Computed values

* KScTe2 [R-3m]: r²SCAN calculated min. direct gap 1.636 eV
* elpasolite Cs2KGaF6, +2% uniaxial strain along [001]: HSE06 calculated min. direct gap 8.418 eV, energy relative to the unstrained structure 0.978 meV/atom, applied uniaxial stress (σ > 0 for tension) 0.991 GPa
* La2AlGaO6 [R-3]: GW (G0W0@PBE) calculated min. direct gap 6.560 eV, median optical transition energy E_med 11.30 eV
* C4H8N2O2Te [P-1]: HSE06+D3 calculated min. direct gap 3.054 eV, harmonic average of the effective mass of holes over crystal directions 2.272 mₑ
* Ga6Te2Se3S [P3m1]: HSE06+D3(BJ) calculated min. direct gap 1.355 eV, harmonic average of the effective mass of holes over crystal directions 0.298 mₑ
* CaBiSe2Br [C2/m], on the lattice of CaBiS2Br: r²SCAN calculated min. direct gap 2.360 eV
* CuAu-ordered InGaP2 [P-4m2], +1.2% biaxial strain in the (001) plane: PBE0@PBE calculated min. direct gap 2.365 eV; vs observed: unstrained InGaP2 (alloy, F-43m): band gap = 1.9 eV (295 K)
* Tl3NbO4 [I-42m]: HSE06 calculated min. direct gap 3.164 eV
* hexagonal LiO [P6_3/mmc], +0.75% uniaxial strain along [1-100]: GLLB-SC calculated min. direct gap 4.688 eV; vs observed: unstrained LiO (P63/mmc): optical gap = 3.0 eV (powder, 295 K, UV/Vis diffuse reflectance)
* Pb3HgSe2Te2 [Amm2]: PBEsol (remark: doubtful: the gap is so narrow that the bands may be crossed or inverted) calculated min. direct gap 0.139 eV
* KAt [F-43m]: DSH calculated min. direct gap 6.160 eV
* rock-salt GaN: HSE06 calculated min. direct gap 4.223 eV, Hill-averaged shear modulus G_H 165.4 GPa, Young's modulus (Voigt–Reuss–Hill average) 406.8 GPa, single-crystal elastic constant C11 380.0 GPa, single-crystal elastic constant C12 185.9 GPa, single-crystal elastic constant C44 236.5 GPa; vs observed: GaN (P63mc): Young's modulus = 294 GPa; GaN (wurtzite, P63mc): band gap = 3.42 eV (300 K), shear modulus = 121 GPa (single crystal, indentation)
* SnZnSe2, two-dimensional (2D) nanosheet, +1.2% biaxial strain in its plane: HSE06@PBE calculated min. direct gap 2.087 eV
* In2GaAlN4 [Amm2], -0.5% uniaxial strain along [100]: PBEsol calculated min. direct gap 0.673 eV
* Na2FeC5N6H4O3 [Pnnm], -3% biaxial strain in the (001) plane: r²SCAN calculated min. direct gap 2.643 eV; vs observed: unstrained Na2FeC5N6H4O3 (Pnnm): optical gap = 2.45 eV (single crystal, along a, 100 K, polarized absorption)
* Zn3CdHgSeTe4 [Pm], -3% uniaxial strain along [010]: HSEsol calculated min. direct gap 0.555 eV